First-principles data

| compound | symmetry | system | theory | remark | result | experiment |
|---|---|---|---|---|---|---|
| In2V2N | R-3m | - | MACE-MPA-0 (machine-learned potential) | - | lowest optical phonon at the zone centre (negative if imaginary) 41.87 cm⁻¹ | - |
| Al2ZnCu3 | P4/mmm | - | HSE06 | - | energy of formation -0.19 eV/atom | - |
| CaZrIr2 | P4/mmm | - | SevenNet-l3i5 (machine-learned potential) | - | elastic constant C44 28.96 GPa; Poisson's ratio (Hill average) 0.330; longitudinal speed of sound in a polycrystal 3.673 km/s; transverse speed of sound in a polycrystal 1.851 km/s; elastic Debye temperature 228.9 K | - |
| Zn3GeAl | P6_3mc | - | HSEsol | - | calculated band gap 0.00 eV | - |
| ordered Cd0.5Zn0.5Au | P4/mmm | - | HSE06 | - | calculated band gap 0.00 eV | - |
| α-PbO | P4/nmm | +3% uniaxial strain along [001] | LDA | - | calculated band gap 1.23 eV | unstrained PbO (tetragonal alpha-PbO, P4/nmm): band gap 1.9 eV (optical measurement) |
| Y2C electride | R-3m | - | PBEsol | without LO-TO splitting | top optical phonon 396 cm-1 | - |
| Ga5P4Sb | I-4m2 | - | PBEsol | - | volume 21.6 Å³/atom | - |
| LiNaRb2S2 | P-4m2 | - | DD-r2SCANH | - | calculated smallest direct gap 4.970 eV | - |
| SnHf2Sb3 | P-4m2 | (100) in-plane biaxial strain of +1.5% | PBEsol | - | volume 23.5 Å³/atom | - |
| Sc3AlN4 | I4/mmm | at 2.5 GPa | LAK | - | calculated band gap 1.00 eV | - |
| Ga5B3As8 | R3m | - | r²SCAN | - | lattice constant a 3.781 Å; lattice constant c 74.88 Å; density 5.269 g/cm³; mean distance to the nearest neighbour 2.240 Å | - |
| ZrSi2Ge3 | P3m1 | - | HSE06 | - | calculated smallest direct gap 0.305 eV | - |
| Ga4In2PAs5 | Pmm2 | uniaxial strain ε = -3.6% along [001] | r²SCAN | - | volume 23.8 Å³/atom | - |
| Al9Sc2Zr | P-3m1 | - | revTPSS | doubtful | energy of mixing from ScAl3 and ZrAl3 in the Pm-3m structure -2.86 meV/atom | - |
| TaCo2Cu | P4/mmm | - | PBEsol | - | elastic Debye temperature 445.8 K | - |
| Ga2TaAsO8 | Cmmm | - | PBEsol | - | energy of formation -1.96 eV/atom | - |
| RuLuNaH6 | F-43m | - | SevenNet-l3i5+D3(BJ) (machine-learned potential) | - | bulk modulus 84 GPa | - |
| GaRu2Ti3 | P4/mmm | - | PBEsol | - | density of states within about 0.2 eV of the Fermi level 0.623 states/eV per atom; shear modulus (Hill average) 75.86 GPa; Young's modulus (Hill average) 200.2 GPa; elastic constant C11 313.7 GPa; elastic constant C12 115.2 GPa; elastic constant C13 157.6 GPa | - |
| HfIr2Ga | I4/mmm | -2.4% biaxial strain in the (001) plane | LDA | - | volume 14.7 Å³/atom | - |
| Hg3BeSe2Te2 | Pmm2 | - | TM | - | calculated band gap 0.00 eV | - |
| GaCe3O | Pm-3m | - | MS-PBEl | - | net moment 0.39 μB/atom | - |
| SnSiS2Se2 | C2 | - | PBEsol | without LO-TO splitting | top optical phonon 520 cm-1 | - |
| GeSi5 | Imm2 | uniaxial strain ε = +3% along [001] | HSE06 | - | calculated band gap 0.93 eV | - |
| CuLa2LiO2S2 | P-4m2 | - | DD-PBE0 | - | calculated smallest direct gap 3.490 eV | - |
| In3GaSb4 | P-43m | - | PBEsol | - | energy of formation -0.08 eV/atom | - |
| 1T-PtTe2 | - | (0001) in-plane biaxial strain of -2.4% | rev-vdW-DF2 | - | lowest optical phonon at the zone centre (negative if imaginary) 112.1 cm⁻¹ | - |
| W2B | I4/mcm | uniaxial [100] strain of +4.5%, laterally clamped | PET-OMAD-S (machine-learned potential) | - | energy relative to the unstrained cell 37.04 meV/atom; uniaxial stress, positive in tension 20.77 GPa | - |
| Ga2Fe2YC | P4/mmm | (001) in-plane biaxial strain of -3% | SOGGA | - | density of states within about 0.2 eV of the Fermi level 0.562 states/eV per atom; energy relative to the unstrained cell 34.46 meV/atom; mean in-plane stress, positive in tension -14.75 GPa | - |
| TiHfGeSi3 | C2 | - | r2SCAN+D3(BJ) | - | density of states within about 0.2 eV of the Fermi level 0.312 states/eV per atom | - |
| NiHfSc | P4/nmm | - | PBEsol | - | bulk modulus 101 GPa | - |
| GaPt2Sc | I-4m2 | - | BEEF-vdW | - | energy of formation -0.92 eV/atom | - |